Simulation summary

formula & space group & case & experimental value & functional & remark & result \\
\hline
Cu2GaAlTe4 (copper gallium aluminum telluride) & #82 & - & Cu2GaAlTe4 (alloy, I-42d): band gap 1.42 eV (nanostructure) & hybrid DFT (HSE06) & - & calculated Eg (direct) 1.649 eV \\
Ga6N5P & P31m & - & - & DFT (r2SCAN) & - & average electron effective mass 0.17 m₀ \\
HfZrGe2O8 & I-4m2 & +3% biaxial strain in the (100) plane, other dimensions held & - & DFT-PBEsol & - & calculated Eg (direct) 3.726 eV \\
La5Cu & P4/mmm & - & - & DFT (r2SCAN) & - & electronic density of states near the Fermi level (within about 0.4 eV) 1.405 states/eV per atom; highest phonon frequency at q = 0 for the cell used in the calculation 107.1 cm^-1 \\
MnCaSi2O6 & #148 & -3% uniaxial strain along [11-20], other dimensions held & - & hybrid DFT (HSE06) & - & nearest-neighbor distance averaged over all atoms 1.701 Å; min. Ca–1NN distance 2.311 Å; distance from Ca to its farthest first-shell neighbor 2.348 Å \\
PtHf2S5Se & #156 & - & - & DD-RSH-CAM & - & calculated Eg (direct) 2.116 eV \\
MgCd4S4Se & #160 & - & - & SG4 & - & directionally averaged hole effective mass (harmonic mean) 0.363 m₀ \\
NiRh2 & Immm & - & - & LDA+SOC & - & electronic density of states near the Fermi level (within about 0.2 eV) 1.722 states/eV per atom \\
InSbGeTe4 & #160 & +1% biaxial strain in the (0001) plane & unstrained InSbGeTe4 (trigonal): density 6.4722 g/cm³ (X-ray density from lattice parameters) & r2SCAN+rVV10 & - & a 4.296 Å; c-axis length 40.22 Å; ρ 6.353 g/cm^3; nearest-neighbor distance averaged over all atoms 2.955 Å; min. Sb–1NN distance 2.991 Å; distance from Sb to its farthest first-shell neighbor 3.207 Å \\
ZrTi3S8 & P1 & - & - & GFN1-xTB (tight binding) & - & bulk elastic modulus 53 GPa \\
VSiGe & P3212 & - & - & hybrid DFT (HSE06) & - & formation energy per atom -0.33 eV/atom \\
CdZnS2 & P3m1 & +2% biaxial strain in the (0001) plane & - & DFT-PBEsol & - & static dielectric constant κ 9.8 \\
ordered CaSe0.5Te0.5 & #187 & - & - & hybrid DFT (HSE06) & - & calculated Eg (direct) 3.248 eV \\
Ra2SrCaBr8 & C2/m & +1% uniaxial strain along [010] & - & DFT (r2SCAN) & - & a 17.51 Å; unit-cell parameter b 5.473 Å; c-axis length 9.299 Å; ρ 4.608 g/cm^3; nearest-neighbor distance averaged over all atoms 3.165 Å; min. Sr–1NN distance 3.123 Å \\
BaCaAg2AsP & C2/m & - & - & GAM & doubtful: it includes the strain energy of another functional's geometry & formation energy per atom -0.37 eV/atom \\
Sr-Cu-Zn compound Sr2CuZn & #38 & - & - & DFT-PBEsol & without LO-TO splitting & highest Γ-point phonon frequency 169 cm^-1 \\
palladium ditelluride & #164 & +2% uniaxial strain along [11-20] & - & DFT (r2SCAN) & - & electronic density of states near the Fermi level (within about 0.2 eV) 0.463 states/eV per atom; mean carrier speed at the Fermi energy 6.463 10⁵ m/s; ΔE vs. the undeformed cell 2.633 meV/atom; uniaxial stress (+ tensile, − compressive) 1.699 GPa \\
Co2Cd2Ge (cobalt cadmium germanide) & #164 & - & - & DFT (r2SCAN) & - & minimum optical phonon frequency ω_min at the Γ point (imaginary modes negative) 111.9 cm^-1 \\
Zr2Co & I4/mcm & - & volume 18.62 Å³/atom (diffraction) & PET-OMat-S (machine-learned potential) & - & V/N 18.5 Å³/atom \\
Be2C3 (beryllium carbide) & #58 & +3.6% uniaxial strain along [010], other dimensions held & - & DFT (r2SCAN) & - & ΔE vs. the undeformed cell 7.642 meV/atom; uniaxial stress (+ tensile, − compressive) 7.942 GPa \\
NaAuH2 (sodium gold hydride) & #166 & - & - & DFT-PBEsol & - & formation energy per atom -0.16 eV/atom \\
Lu-Zr compound LuZr3 & #123 & - & - & DFT (r2SCAN) & - & in-plane ρ0 × λ (⊥ c) 11.54 10⁻¹⁶ Ω m²; c-axis resistivity scaling figure of merit (ρ0λ) 11.37 10⁻¹⁶ Ω m² \\
orthorhombic CuSrO2 & - & at 2.5 GPa & CuSrO2 (Cmcm) at ambient pressure: highest zone-centre phonon 580 cm⁻¹ (single crystal, polarized far-infrared reflectivity fit) & DFT-PBEsol & without LO-TO splitting & highest Γ-point phonon frequency 585 cm^-1 \\
MnRh2Sb (manganese rhodium antimonide) & #225 & on the lattice of MnCo2Sb & - & SevenNet-l3i5 (machine-learned potential) & - & minimum optical phonon frequency ω_min at the Γ point (imaginary modes negative) 169.6 cm^-1 \\
Sr2Mg2SiGe & P4mm & -1.5% uniaxial strain along [110] & - & PET-OMAD-S (machine-learned potential) & without LO-TO splitting & highest Γ-point phonon frequency 287 cm^-1 \\
Pd-Zn-Ag-Cu compound PdZnAgCu & #99 & - & - & MS-PBEl & - & electronic density of states near the Fermi level (within about 0.2 eV) 0.333 states/eV per atom; mean carrier speed at the Fermi energy 7.763 10⁵ m/s \\
HoBa2SbO6 & #225 & -3% biaxial strain in the (001) plane & - & DFT (r2SCAN) & not the ground state & net magnetization 0.40 μB/atom \\
Lu-Cu-Al compound Lu2CuAl3 & #8 & - & - & rev-vdW-DF2 & - & calculated E_gap 0.00 eV \\
ordered In0.5Ga0.5P & #160 & on the lattice of InGaAs2 & - & DFT-PBEsol & - & minimum optical phonon frequency ω_min at the Γ point (imaginary modes negative) 50.43 cm^-1 \\
Mg-Hf-Zr-Ag compound MgHfZrAg & #99 & - & - & PET-OMat-S (machine-learned potential) & - & c44 50.87 GPa; Poisson's ratio νH in the Hill approximation 0.280; polycrystalline longitudinal sound velocity 3.954 km s⁻¹; polycrystalline shear wave velocity 2.185 km s⁻¹; elastic Debye temperature θD 261.8 K \\
AgZnScSe3 & Cm & - & - & r2SCAN+D3(BJ) & - & formation energy per atom -0.99 eV/atom \\
MgBeHg2Te4 (magnesium beryllium mercury telluride) & #121 & - & - & PET-OMat-S (machine-learned potential) & - & bulk elastic modulus 39 GPa \\